ZrPtS4 (space group P2/m), -1% uniaxial strain along [001] by evGW0@r2SCAN -> theoretical lowest direct band-gap energy E_dir 1.954 eV
MgCd2Zn3S6 (space group P3m1), biaxial ε∥ = -1%, (11-20) plane by SCAN0 -> theoretical lowest direct band-gap energy E_dir 3.489 eV
Sr2Sc2O5 (space group P4/mmm) by DFT-PBEsol -> theoretical lowest direct band-gap energy E_dir 2.007 eV
YWN3 (space group R3c) by DD-RSH-CAM -> theoretical lowest direct band-gap energy E_dir 2.384 eV
TlZnI3 (space group C2/m) by evGW0@r2SCAN -> theoretical lowest direct band-gap energy E_dir 4.835 eV, median optical excitation energy 7.582 eV
LaYScAlO6 (space group R3), under uniaxial strain of -0.5% in the [11-20] direction by DFT-r2SCAN -> theoretical lowest direct band-gap energy E_dir 4.918 eV
C8H8N2O2 (space group C2/c), at 3 GPa by evGW0@PBEsol -> theoretical lowest direct band-gap energy E_dir 4.642 eV
CoRh3Sb4P4 (space group P1) by AM05 -> theoretical lowest direct band-gap energy E_dir 0.345 eV
ZnCs2CdF6 (space group P4/mmm), at 3 GPa by B1WC -> theoretical lowest direct band-gap energy E_dir 6.186 eV
PdF2-type nickel fluoride (space group Pa-3), tetrahedral magnetic structure by DFT-HSE06 -> theoretical lowest direct band-gap energy E_dir 5.776 eV, largest atomic spin magnetic moment 1.794 μ_B, energy relative to the FM-initialized state -8.525 meV per Ni atom [experiment: NiF2 (P42/mnm): band gap = 9.0 eV; NiF2 (rutile, P42/mnm): ordered moment = 1.99 μB (powder, for Ni, neutron diffraction)]
lanthanum stannate pyrochlore, under uniaxial strain of -2% in the [001] direction by WC -> theoretical lowest direct band-gap energy E_dir 2.705 eV [experiment: unstrained La2Sn2O7 (pyrochlore, Fd-3m): band gap = 4.5 eV]
LaGaB2O6 (space group R-3) by DFT-HSE06 -> theoretical lowest direct band-gap energy E_dir 7.115 eV